Simulation summary

orthorhombic ordered BeTe0.25Se0.75 (Amm2)
functional: DFT-PBEsol
lowest optical phonon at the zone centre (negative if imaginary): 32.62 cm⁻¹
mean electronic relative permittivity: 6.269
long-wavelength refractive index (mean over directions): 2.504

t-LaNbO4
functional: r2SCAN0
calculated band gap: 6.88 eV
experiment: LaNbO4 (monoclinic fergusonite, C2/c): band gap = 4.35 eV (powder, UV-vis diffuse reflectance)

rhombohedral Ca2ScTaO6 (R-3)
functional: MS0
electron effective mass: 0.83 m_e

Sc2BiSbSe4Te2 (Cm)
functional: DFT-r2SCAN
remark: doubtful: it includes the strain energy of another functional's geometry
formation energy: -1.06 eV/atom

hexagonal Ti4CuInN2 (P-6m2)
functional: DFT (LDA)
density of states within about 0.2 eV of the Fermi level: 0.644 states/eV per atom

trigonal CsLiGeF6 (P312)
functional: DFT-HSE06
lattice constant a: 5.229 Å
lattice constant c: 6.513 Å
density: 3.516 g/cm³
mean distance to the nearest neighbour: 1.966 Å
shortest distance from F to its first shell of neighbours: 1.806 Å
longest distance from F to its first shell of neighbours: 1.806 Å

ScZnRhO4 (Imma), -0.75% biaxial strain in the (100) plane
functional: DFT-r2SCAN
lattice constant a: 6.170 Å
lattice constant b: 6.110 Å
lattice constant c: 8.343 Å
density: 5.855 g/cm³
mean distance to the nearest neighbour: 1.997 Å
shortest distance from Rh to its first shell of neighbours: 2.065 Å

rhombohedral Cs3K2AuSb2 (R-3m), biaxial ε∥ = -1.2%, (0001) plane
functional: PET-OMAD-S (machine-learned potential)
volume: 38.6 Å³/atom